Simulation summary

According to hybrid DFT (HSE06), Sn2RbCsO3 (R-3m, rhombohedral) has a m_e* of 0.34 m0.
According to DFT (r2SCAN), Mo5Sc (C2/m, monoclinic) has a θ_D from the mean sound velocity of 424.4 K.
According to PET-OMat-S+D3(BJ) (machine-learned potential), ZrTeHI (R3m, rhombohedral) has a mean atomic volume of 22.1 Å3/atom.
At the SCAN level, TiNb2NiCu6 (P4mm) shows a calculated band gap of 0.00 eV.
At the LAK level, Chevrel-phase Mo3S4 (remark: doubtful: it includes the strain energy of another functional's geometry) shows a formation energy from the elements of -0.79 eV/atom.
According to PET-MAD-S 1.6 (machine-learned potential), Au3BiTe4 (I4/mmm) (remark: without LO-TO splitting) has a highest phonon wavenumber at q = 0 (without LO–TO splitting) of 136 cm^-1.
At the AM05 level, Mo2S2SeTe (P21/m) shows a calculated band gap of 0.00 eV.
At the MACE-MPA-0 (machine-learned potential) level, SnPd (P6/mmm, hexagonal) shows a formation energy from the elements of -0.44 eV/atom.
According to DFT (PBEsol), Ag2Ta3 (I4/mmm, tetragonal) has a mean density of states in a window of roughly ±0.2 eV centred on E_F of 0.600 states/eV per atom, an arithmetic mean of the Voigt and Reuss shear moduli of 74.04 GPa, a Hill Young's modulus E_H of 195.5 GPa, an elastic constant C11 of 248.1 GPa, an elastic constant C12 of 170.0 GPa and an elastic constant C13 of 137.2 GPa.
According to hybrid DFT (HSE06), a sheet of SnGeSe4 has a calculated band gap of 0.90 eV.
According to TM, RuSr3O6 (C2/m, monoclinic) (-1.5% [100] uniaxial strain) has a mean density of states in a window of roughly ±0.2 eV centred on E_F of 0.447 states/eV per atom, a spin polarization near the Fermi level of 99.71 % and a largest atomic spin magnetic moment of 1.336 μ_B.
At the PET-OMat-S+D3(BJ) (machine-learned potential) level, thiourea (CH4N2S) (Pnma) (at 2 GPa) shows a mean atomic volume of 9.2 Å3/atom. In the lab, CH4N2S (Pnma) at ambient pressure shows a volume of 11.27 Å³/atom (diffraction).
According to DFT (PBEsol), In2ZnMg3P2N8 (P1, triclinic) (same cell size and shape as Mg3ZnGa2P2N8) has a calculated band gap of 2.24 eV.
At the DFT (PBEsol) level, Si3Bi4 (P-43m, cubic) shows an arithmetic mean of the Voigt and Reuss shear moduli of 17.99 GPa, a Hill Young's modulus E_H of 47.36 GPa, an elastic constant C11 of 61.27 GPa, an elastic constant C12 of 33.95 GPa, an elastic constant C44 of 21.62 GPa and a ν_VRH of 0.317.
According to DFT (r2SCAN), V3Ni2 (C2/c) has a formation energy from the elements of -0.04 eV/atom.
According to DFT (LDA), Zn4SiGe3As8 (C2) has a calculated band gap of 0.00 eV.
According to AM05, GaPdY (P-62m, hexagonal) (-2.4% (0001) biaxial strain) has a calculated band gap of 0.00 eV.
At the DFT (PBEsol) level, Zr4AsSe5 (C2/m) shows a formation energy from the elements of -1.33 eV/atom.
At the DFT (r2SCAN) level, Pd2TeSeS2 (P1, triclinic) (+1% (001) biaxial strain) shows an energy relative to the unstrained structure of 2.112 meV atom⁻¹ and an average of the two in-plane principal stresses (tension taken as positive) of 1.466 GPa.
According to DFT (PBEsol), Ga2Sc2YN5 (I4/mmm, tetragonal) has a lowest Γ-point phonon frequency excluding acoustic modes (imaginary reported as negative) of -161.7 cm^-1.
At the DFT (PBEsol) level, PbFCl-type NdSF shows an onset of the high-absorption region (α ≥ 10/μm) of 1.533 eV, a power reflection coefficient at 589 nm of 22.93 %, a n at 589 nm of 2.617, an imaginary part of the refractive index at 589 nm of 0.706, a n at 193 nm of 2.882 and an imaginary part of the refractive index at 193 nm of 1.730. Experimentally, it has a refractive index of 2.04 (at 589 nm, middle principal value).
At the B1WC level, C3H20N4Se10 (Fmm2, orthorhombic) shows a calculated minimum vertical band gap of 2.097 eV.
At the DFT (PBEsol) level, Ag2CuRu2 (I4/mmm) shows a mean density of states in a window of roughly ±0.2 eV centred on E_F of 0.705 states/eV per atom, an arithmetic mean of the Voigt and Reuss shear moduli of 81.79 GPa, a Hill Young's modulus E_H of 213.1 GPa, an elastic constant C11 of 340.5 GPa, an elastic constant C12 of 85.44 GPa and an elastic constant C13 of 141.2 GPa.
At the DFT (PBEsol) level, Ni3Mo (Pmmn, orthorhombic) (+2.4% (001) biaxial strain) shows a calculated band gap of 0.00 eV.
At the DFT (LDA) level, Li2IrMg (F-43m, cubic) shows a mean density of states in a window of roughly ±0.2 eV centred on E_F of 0.311 states/eV per atom, an arithmetic mean of the Voigt and Reuss shear moduli of 29.07 GPa, a Hill Young's modulus E_H of 77.89 GPa, a relative total energy (I4/mmm phase taken as zero) of -36.77 meV atom⁻¹ and a ν_VRH of 0.340.
At the r2SCAN+rVV10 level, RuTa4 (I4/m, tetragonal) shows a mean density of states in a window of roughly ±0.2 eV centred on E_F of 0.585 states/eV per atom.
At the hybrid DFT (HSE06) level, W5Al2C3 (R-3m) shows a formation energy from the elements of 0.11 eV/atom.
According to DFT (PBEsol), CuSbSn (R-3m, rhombohedral) has a crystal density of 7.509 g/cm³, a ⟨d_NN⟩ of 2.770 angstrom, a lattice constant a of 4.533 angstrom, a c lattice constant of 22.67 angstrom and an average Sb-site bond length (10 nearest neighbors) of 3.064 angstrom.
At the DFT (PBEsol) level, HgCd3SeS3 (Imm2, orthorhombic) shows a hole effective mass (harmonic mean over directions) of 0.130 m0 and an energy difference ΔE with respect to the Amm2 ordered configuration of 3.937 meV atom⁻¹.
According to DFT (PBEsol), GdCoPb5 (P4/mmm) has a compression modulus of 60 GPa.
At the DFT (r2SCAN) level, BaBiN3 (Pm-3m) (on the lattice of BaBiO3) shows a ν_VRH of 0.338, a longitudinal wave velocity of the polycrystalline aggregate of 4.386 km/s, an isotropic aggregate V_S of 2.171 km/s and a θ_D from the mean sound velocity of 283.9 K.
At the DFT (PBEsol) level, rock-salt yttrium mononitride (Fm-3m, cubic) (-1% (111) biaxial strain) (remark: doubtful: the gap is so narrow that the bands may be crossed or inverted) shows a calculated minimum vertical band gap of 0.379 eV. Measurements on unstrained YN (Fm-3m) find a smallest direct gap of 1.45 eV (powder, optical absorption edge).